{"compound": "TaIrRh2 intermetallic", "space_group": "P4/mmm", "system": "at the lattice parameters of TaIrCo2", "method": "DFT-PBEsol", "computed band gap [eV]": 0.0}
{"compound": "In", "space_group": "Cmce", "method": "DFT-PBEsol", "computed band gap [eV]": 0.0, "lab value": "In (I4/mmm): band gap 0 eV (a metal, no gap)"}
{"compound": "zinc-blende BP", "system": "(111) biaxial strain, ε∥ = -4.5%, ε⊥ = 0", "method": "PBE0", "computed band gap [eV]": 2.4, "lab value": "unstrained BP (adamantine, F-43m): band gap 2.0 eV (300 K)"}
{"compound": "wurtzite SiGe", "system": "under biaxial strain of -1.6% in the (0001) plane", "method": "HSE06@PBE", "computed band gap [eV]": 0.9, "lab value": "Si0.5Ge0.5 (alloy, amorphous): optical gap 1.43 eV (film, hydrogenated a-Si,Ge:H, about 50 at.% Ge, magnetron sputtered, Tauc plot)"}